Simulation summary

* rhombohedral In7Te10 (R32), -1.2% (11-20) biaxial strain: HSE06@PBE calculated E_g 1.63 eV
* B1 NbC: PBEsol cell volume per atom 11.0 Å³ per atom; vs experiment: volume = 11.16 Å³/atom (diffraction)
* CaAl2Si2 (P4mm): PBEsol theoretical density 2.134 g/cm3, average nearest-neighbor distance 2.615 angstrom, cell length a 4.058 angstrom, cell parameter along the c axis 7.098 angstrom, mean Al-site bond distance (CN = 10) 2.841 angstrom
* ScPb2TaO6 (Amm2): vdW-DF calculated direct band gap 2.906 eV
* orthorhombic NbCd2C2 (Imm2): PET-OMat-S (machine-learned potential) ΔE_f 0.83 eV atom⁻¹
* monoclinic ZnPdNbY (Pm): PBE cell volume per atom 19.1 Å³ per atom
* trigonal Ga3InTeSe3 (P3m1), [1-100]–[11-20] shear strain: +2.4%: MACE-MPA-0+D3(BJ) (machine-learned potential) (remark: without LO-TO splitting) highest Γ-point phonon frequency 271 cm^-1
* rhombohedral SnBi2PbO6 (R3), +2% biaxial (10-10) strain at constant perpendicular cell length: LDA calculated direct band gap 2.306 eV